First-principles data

Within HSE, beta-HgS(1 1 0) (4.2 Å slab) is found to have a computed energy band gap of 2.11 eV. As measured, HgS (F-43m) has an optical gap of 0.54 eV (film, absorption edge from transmission and reflection).

Within GGA-PBEsol, Ir1 O4 Ti1(1 0 0) (Cmmm) (12.8 Å slab) is found to have a computed energy band gap of 0.00 eV.

The (001) surface of galena (PbS) (Fm-3m) (14.8 Å film) was studied in GGA-PBEsol, where its computed energy band gap equals 0.66 eV. When bulk PbS (NaCl type, Fm-3m) is measured, the band gap is 0.42 eV (300 K, direct).

Within DFT-LDA, N1 Nb1 O1(1 1 0) (I41md) (7.0 Å slab) is found to have a computed energy band gap of 1.77 eV. In experiments on N1 Nb1 O1 (P21/c), the band gap is 2.1 eV (film).